Simulation summary

crystal & symmetry & case & theory & remark & result & observed \\
\hline
LaLiSTe & R-3m & +1.5% biaxial strain in the (10-10) plane & HSE12s & - & calculated bandgap energy 2.8 eV & - \\
SnHgK₂Se₄ & I-42m & - & r2SCANh & - & V/N 29 Å³ per atom & volume = 28.27 Å³/atom (diffraction) \\
CaGa2O4 & Fd-3m & - & WC & - & me* 0.30 m0 & - \\
AgCoTe₄ & P2/m & at 1 GPa & BLYP & without LO-TO splitting & ω_max(Γ) 227 cm-1 & - \\
ordered PbSe₀.₇₅Te₀.₂₅ & Cmmm & - & GGA-PBEsol & - & E_f -0.5 eV/atom & - \\
BeNaP & P4/nmm & - & GGA-PBEsol & - & E_f -0.5 eV/atom & - \\
CoNb₂ & I4/mmm & - & r²SCAN & - & frequency of the lowest Γ-point optical mode (negative values denote imaginary frequencies) 139.4 cm-1 & - \\
HgAg₂GeS₄ & I-42m & - & vdW-DF & - & E_f -0.4 eV/atom & - \\